Computed values

[r2SCAN+rVV10 with HSE06 band edges] SrSb₂F₁₂ [P1̄, No. 2], Hᵢ center (remark: further charges may be stable): emission bandwidth at 300 K for hole capture by a center of charge -1 = 0.80 eV
[r2SCAN with HSE06 band edges] Bi₃(TeO₆)(BO₃) [P6₃, No. 173], F_{O} center, on the 6c site with fractional coordinates (0.21, 0.75, 0.34): emission bandwidth at 300 K for hole capture by a center of charge -1 = 0.66 eV
[r2SCAN with HSE06 band edges] Mg2B2O5 [P-1], Cl on O's site, site 2i at 0.27 0.72 0.51: emission bandwidth at 300 K for hole capture by a center of charge -1 = 1.13 eV
[r2SCAN+rVV10 with HSE06 band edges] ICl3 [P21/c], O on Cl's site, site 4e at 0.25 0.75 0.3: FWHM at 300 K of the luminescence from electron capture by a centre of charge 0 = 0.51 eV
[r2SCAN+U] Gd₂Mo₂O₇ [I4₁/a, No. 88]: net magnetization = 1.6 μB/atom; vs expt.: Gd2Mo2O7 (cubic pyrochlore, Fd-3m): saturation moment per atom 1.436 μB (powder, 2.5 K, magnetisation)
[r²SCAN] InMo₆S₈ Chevrel phase(101̄1), terminated by half a layer of In, with S beneath: E_vac − EF = 4.9 eV
[r2SCAN with HSE06 band edges] Ba₃ZnON₂ [P4/mmm, No. 123], V_{O} center, growth conditions giving the lowest defect formation energy (remark: further charges may be stable): formation energy with the Fermi level at midgap = 0.30 eV
[r²SCAN] MgCo₂Si(100) [P4/mmm, No. 123], terminated by half a layer of MgSi, with 2 Co beneath: vertical relaxation of surface magnesium (negative towards the centre of the slab) = 0.03 angstrom, vertical relaxation of surface silicon (negative towards the centre of the slab) = -0.14 angstrom
[r2SCAN+rVV10] Mg(NH₃)(H₅BN)₂(100) [P2₁/c, No. 14], terminated by half a layer of H, with N beneath: specific surface energy = 0.2 J/m2
[r²SCAN] Pt₅P₂(110) [C2/c, No. 15], P-terminated, with Pt beneath: E_vac − EF = 5.3 eV
[r2SCAN+rVV10 with HSE06 band edges] Zn3Te2Se [Cc]: p-type doping limit above the VBM = -0.51 eV, n-type doping limit below the CBM = 0.29 eV
[r2SCAN+rVV10] LaHP₂O₇·3H₂O [Aea2, No. 41]: χ (monolayer) = 1.93 eV, vertical distance between the top and bottom atoms of a layer = 8.18 angstrom, interlayer distance in the bulk crystal = 9.10 angstrom, min. interlayer contact length = 1.75 angstrom
[r2SCAN with HSE06 band edges] SrCa₂O₃ [P3̄m1, No. 164], La_{Ca} center, growth conditions giving the lowest defect formation energy: formation energy with the Fermi level at midgap = -1.40 eV
[r2SCAN+rVV10 with HSE06 band edges] BaAgAs [P6₃/mmc, No. 194], O_{As} center: no-phonon line energy for electron trapping by the defect in charge state +1 = 0.41 eV, dFC (electron capture, initial charge state +1) = 0.26 eV, average phonon energy ⟨ħω⟩ for electron trapping at a defect of charge +1 = 14 meV, lower bound on the HR factor for electron capture at charge +1 = 19.2, classical activation energy for non-radiative electron capture by a centre of charge +1 = 0.02 eV
[r²SCAN] spinel CuCr₂Se₄(111), Cr-terminated, with Cu beneath and, on the other side, Cu-terminated, with 3 Se beneath: mean surface energy γ = 0.82 J/m2, average of the principal surface stresses (mean of both faces, tension positive) = -0.5 N/m
[r²SCAN] ThP₂(102) [Pnma, No. 62], terminated by half a layer of P, with P beneath: specific surface energy = 0.7 J/m2
[r²SCAN] Sr₂Ag₂Sn(110) [C2/c, No. 15], terminated by 2 Sr, with Ag beneath: E_vac − EF = 2.6 eV
[r²SCAN] SrMnRuAs₂(001) [I4̄m2, No. 119], terminated by half a layer of Sr, with As beneath: E_vac − EF = 1.6 eV
[r²SCAN] Nb2InC MAX phase [P63/mmc], (10-10) surface, ending in In (out of Nb2In) over 2 Nb (out of Nb2In) and 2 C: E_vac − EF = 4.0 eV
[r2SCAN with HSE06 band edges] CdSnF6 [R-3], In on Cd's site, in the growth that favours it most (remark: further charges may be stable): defect formation energy at the valence band maximum (q = +1) = -4.69 eV, defect formation energy at the valence band maximum (q = -1) = 7.32 eV
[r²SCAN] Ca7CuPt2O12 [C2], (100) surface, ending in half a plane of O over half a plane of O and Ca3Cu, from the bulk band edges: E_vac − E_VBM = 4.8 eV
[r2SCAN+rVV10 with HSE06 band edges] Ag₂Al₂Te₃S [C2, No. 5], Cr_{Al} center, growth conditions giving the lowest defect formation energy: defect formation energy at the valence band maximum (q = +2) = 1.16 eV, defect formation energy at the valence band maximum (q = +1) = 0.67 eV, defect formation energy at the valence band maximum (q = 0) = 1.08 eV, defect formation energy at the valence band maximum (q = -1) = 2.29 eV, defect formation energy at the valence band maximum (q = -2) = 4.35 eV, defect formation energy at the valence band maximum (q = -3) = 7.44 eV
[HSE] marcasite-type RuAs2 [Pnnm], (101) surface, ending in As over Ru, from the bulk band edges: E_vac − E_VBM = 5.1 eV
[r²SCAN] Mg4NiPt3 [I4/mmm], (101) surface, ending in Ni over Mg: E_vac − EF = 4.2 eV
[r2SCAN+rVV10] Mg2Cd3TeS4 [I-4m2], (1110) surface, ending in CdS over Mg: vertical relaxation of surface cadmium (negative towards the centre of the slab) = -0.50 angstrom, vertical relaxation of surface sulfur (negative towards the centre of the slab) = 0.02 angstrom
[HSE] W₂O₂(PO₄)(P₂O₇) [P1̄, No. 2], (001)-oriented surface, O-terminated, with O and WO₂ beneath, from the bulk band edges: E_vac − E_VBM = 7.5 eV
[PBE0] HfO₂ [Pca2₁, No. 29], Al_{Hf}-Zr_{Hf} complex (remark: the host may rearrange around Al_Hf(+1)): pair binding energy for Al_{Hf}⁺ + Zr_{Hf}⁰ ⇌ (Al_{Hf}–Zr_{Hf})⁺ (energy cost of separating the pair) = 0.01 eV
[r2SCAN+U] SrCaVF6 [P-31c], (10-10) surface, ending in VF2 (out of CaVF2) over 2 F, Ca (out of CaVF2) and 2 F: bulk CBM minus lowest unoccupied surface-state energy = 0.92 eV, mean tensile surface stress (τ11 + τ22)/2 = -0.4 N/m
[r2SCAN with HSE06 band edges] scheelite-type BaMoO₄, Ta_{Mo} center (remark: further charges may be stable): unpaired electron count at charge +1 = 0.00, unpaired electron count at charge 0 = 1, unpaired electron count at charge -1 = 0.00
[r²SCAN] RhTaO₄(100) [I4₁md, No. 109], O-terminated, with RhTaO₂ beneath, from the bulk band edges: electron affinity (EA) = 5.1 eV
[r2SCAN+rVV10 with HSE06 band edges] Rb₂(C₆HO₄Cl₂)₂(C₆H₂O₄Cl₂)·6H₂O [P1̄, No. 2], V_{Cl} center, Wyckoff position 2i (0.12, 0.62, 0.15), chemical potentials set by the decomposition products (remark: further charges may be stable): defect formation energy at the valence band maximum (q = +1) = -0.45 eV
[r²SCAN] Mg₃Hf₂ZrN₆(131) [C2/m, No. 12], Mg₃Hf₂ZrN₆-terminated, with Mg₃Hf₂ZrN₆ beneath: specific surface energy = 1.3 J/m2